DFT results

## LiAgS (space group Cmme)
r2SCAN results
volume: 19 Å³/atom

## B2 PdIn
PET-MAD-S 1.6 (machine-learned potential) results
volume: 18 Å³/atom

## O3-NaScO2 (space group R-3m)
PET-OMAD-S (machine-learned potential) results
volume: 12 Å³/atom
measured: volume = 11.77 Å³/atom (diffraction)

## In5N2As2Sb (space group R3m)
PET-OMAD-S (machine-learned potential) results
volume: 24 Å³/atom

## Ti2VZn (space group Cmmm)
optB88-vdW results
volume: 15 Å³/atom

## BaRuIn3 (space group Pm-3m)
AM05 results
volume: 27 Å³/atom

## InNbO4 (space group F-43m)
r²SCAN+D3(BJ) results
volume: 29 Å³/atom
measured: InNbO4 (P2/c): volume = 11.96 Å³/atom (diffraction)

## 10H-ZnS
MACE-MPA-0 (machine-learned potential) results
volume: 20 Å³/atom
measured: volume = 19.76 Å³/atom (10-layer polytype, diffraction)

## CuAl2-type In2Cu
vdW-DF-C09 results
volume: 20 Å³/atom

## Fr2AsOCl4F (space group I4mm), uniaxial [001] strain of -0.8%
HSE06 results
volume: 31 Å³/atom

## HgCd3Te4 (space group Amm2)
PET-OMat-S (machine-learned potential) results
volume: 37 Å³/atom

## Ni2In (space group Fd-3m)
HISS results
volume: 13 Å³/atom
measured: Ni2In (P63/mmc): volume = 12.97 Å³/atom (diffraction)

## Sc5Co4Ni (space group P4/mmm), uniaxial [100] strain of +1.6%
PBEsol results
volume: 15 Å³/atom

## Zn2STe (space group I-42d)
r2SCAN results
volume: 24 Å³/atom

## In6NP4As (space group R3)
r2SCAN results
volume: 24 Å³/atom

## InGeGaTe3 (space group I4mm), +1% biaxial strain in the (100) plane
PBEsol results
volume: 27 Å³/atom

## V2Fe (space group P-3m1), external pressure of 2.5 GPa
SevenNet-l3i5 (machine-learned potential) results
volume: 12 Å³/atom

## PbAl2O4 (space group P6322)
B1WC results
volume: 14 Å³/atom
measured: PbAl2O4 (P1): volume = 14.14 Å³/atom (diffraction)

## Mo2RhAg (space group Pmmm)
PET-OMat-S (machine-learned potential) results
volume: 16 Å³/atom

## In4Al2N3Sb3 (space group P3m1)
r2SCAN results
volume: 23 Å³/atom

## ordered Zn0.75Hg0.25Se (space group Amm2)
r2SCAN results
volume: 26 Å³/atom

## SbSeCl (space group C2/m)
LDA results
volume: 26 Å³/atom

## Cs2SeI4 (space group I4/mmm)
LAK results
volume: 52 Å³/atom

## AgBTe2 (space group I-42d)
PBEsol results
volume: 23 Å³/atom